Computed values

Compound & Space group & System & Method & Remark & Result & experimental value \\
\hline
Rb-Sr-Bi compound Rb$_{5}$Sr$_{2}$Bi$_{3}$ & No. 139 & (100) surface plane, 8.8-Å-thick slab & MS2 & - & E$_{vac}$ − E$_{F}$ 2.26 eV & - \\
W$_{2}$S$_{3}$Se & - & freestanding sheet & PBEsol & doubtful & ionization potential 5.35 eV & - \\
magnesium indium aluminum oxide (MgInAlO$_{4}$) & No. 160 & neutral In antisite on the Mg site (In$_\text{Mg}$), 28-atom host supercell & PBEsol & - & mean outward NN displacement Δr around the defect 0.097 Å; displacement d$_{max}$ of the most displaced host atom 0.135 Å & - \\
SnSiO$_{4}$ & No. 5 & - & PBE+D3(BJ) & - & harmonic average of the effective mass of holes over crystal directions 4.277 m_0 & - \\
face-centered cubic Zr & - & neutral native Zr interstitial (Zr$_\text{i}$), 27-atom host supercell & PBEsol & - & displacement d$_{max}$ of the most displaced host atom 0.336 Å & - \\
stishovite (SiO2) & P42/mnm & (100) surface, 10.5 Å film & HSEsol & - & calculated band gap 6.61 eV & bulk SiO2 (P42/mnm): optical gap = 8.75 eV (single crystal, 290 K, optical absorption threshold) \\
LaPd$_{2}$AsP & No. 107 & - & PBEsol & doubtful: it includes the strain energy of another functional's geometry & E$_{mix}$ (ref. LaPd$_{2}$As$_{2}$ and LaPd$_{2}$P$_{2}$, both I4/mmm) 0.913 meV/atom & - \\
tetragonal ZrO$_{2}$ & - & (100) surface plane, 5.4-Å-thick slab & LDA & - & ionization potential 5.06 eV & - \\
3R-TaS$_{2}$ & No. 160 & freestanding sheet, 1 ML & MS2 & - & E$_{vac}$ − E$_{F}$ 6.09 eV & TaS2 (P63/mmc): work function = 5.6 eV \\
YAl3N4 & P3m1 & (11-20) surface, 8.2 Å film & PBEsol & - & electron affinity χ 2.43 eV & - \\
BN & No. 42 & freestanding sheet, 5-layer-thick film & rev-vdW-DF2 & - & electron affinity χ 1.76 eV & BN (cubic, F-43m): electron affinity = -0.3 eV \\
tetragonal ZrOS & P4/nmm & (100) surface, 19.9 Å film & PBEsol0 & - & ionization potential 6.91 eV & - \\
InAlAsSb & No. 160 & - & PBE & - & density of states N(E) averaged over approximately E$_{F}$ ± 0.4 eV 0.059 states/eV per atom & - \\
open-framework Si (Si24) & No. 63 & (001) surface plane, hydrogen-terminated film, 19.0 Å thick & PBEsol & - & electron affinity χ 3.92 eV & - \\
Ta-W-Mo compound TaWMo$_{2}$ & No. 225 & (110) surface plane, 4.5-Å-thick slab & PBE & doubtful: it includes the strain energy of another functional's geometry & specific surface energy 2.91 J/m² & - \\
KNbO$_{2}$S & No. 99 & - & PBE0@PBE & - & calculated widest gap in the density of states around E$_{F}$ 3.762 eV; calculated energy of the lowest unoccupied state relative to the highest occupied state 3.762 eV & - \\
hafnium zirconium oxide (HfZrO$_{4}$) & No. 88 & (110) surface plane, 5.4-Å-thick slab & RPBE & - & calculated band gap 2.90 eV & - \\
Mg2Ag3In3 & P-6m2 & neutral Mg vacancy (site 1 of 2), 24-atom cell & PBEsol & doubtful & density of states N(E) averaged over approximately E$_{F}$ ± 0.4 eV 0.335 states/eV per atom & - \\
PbGa$_{2}$GeTe$_{2}$ & No. 12 & freestanding sheet, 1 ML & rev-vdW-DF2 & - & density of states N(E) averaged over approximately E$_{F}$ ± 0.2 eV 0.050 states/eV per atom & - \\
In$_{4}$PAs$_{3}$ & No. 160 & S atom occupying an As lattice site (S$_\text{As}$) (site 1 of 3), on 1 of 12 sublattice sites & PET-OMat-S (machine-learned potential) & - & substitution energy E$_{sub}$ -0.47 eV & - \\
L12 Fe$_{3}$Ge & - & (111) surface plane, 4.2-Å-thick slab & LDA & - & density of states N(E) averaged over approximately E$_{F}$ ± 0.2 eV 1.241 states/eV per atom; spin polarization ratio near the Fermi energy -73.45 %; largest atomic spin magnetic moment 2.526 μB & - \\
In$_{2}$Ga$_{3}$AlSb$_{2}$As$_{4}$ & No. 8 & - & PW91 & doubtful: it includes the strain energy of another functional's geometry & E$_{mix}$ (ref. In$_{2}$Ga$_{3}$AlAs$_{6}$ and In$_{2}$Ga$_{3}$AlSb$_{6}$, both Cm) 12.22 meV/atom & - \\
clinopyroxene MgGeO$_{3}$ & - & (001) surface plane, 10.3-Å-thick slab & vdW-DF & - & calculated band gap 2.07 eV & bulk MgGeO3 (Pbca): optical gap = 5.68 eV (polycrystal, 295 K, diffuse reflectance) \\
γ-GaSe & No. 160 & freestanding sheet, 3-layer-thick film & r2SCAN+D3(BJ) & - & mean nearest-neighbor separation 2.445 Å; z$_{max}$ − z$_{min}$ of the atomic positions 20.90 Å; average layer-to-layer distance 8.074 Å & - \\
Cu2O & Pn-3m & neutral F interstitial, 24-atom cell & PBEsol & - & calculated widest gap in the density of states around E$_{F}$ 0.305 eV; calculated energy of the lowest unoccupied state relative to the highest occupied state 0.000 eV & undoped Cu2O (Pn-3m): band gap = 2.1 eV (direct) \\
Mo-Ag compound Mo$_{3}$Ag & No. 10 & neutral Ag antisite on the Mo site (Ag$_\text{Mo}$) (14-fold site), 24-atom host supercell & LDA & - & density of states N(E) averaged over approximately E$_{F}$ ± 0.4 eV 0.755 states/eV per atom & - \\
GaAlNP & No. 156 & (11-20) surface plane, 7.0-Å-thick slab & SCAN & - & ionization potential 5.47 eV & - \\
CN$_2$Ta$_2$W & Amm2 & - & PBEsol & - & bulk modulus B 374 GPa & - \\
magnesium zinc oxide (MgZnO$_{2}$) & No. 166 & (11-20) surface plane, 4.5-Å-thick slab & PBE0@PBE & - & electron affinity χ 3.47 eV & - \\
Mn-Bi compound MnBi & No. 194 & (10-10) surface plane, 3.7-Å-thick slab & PBE & - & E$_{vac}$ − E$_{F}$ 4.15 eV & - \\
WSeTe & No. 186 & P atom occupying a Se lattice site (P$_\text{Se}$), on 1 of 8 sublattice sites & PBE+D3(BJ) & - & substitution energy E$_{sub}$ 0.94 eV & - \\
karrooite (MgTi$_{2}$O$_{5}$) & - & (001) surface plane, 15.2-Å-thick slab & PBE & - & electron affinity χ 3.91 eV & - \\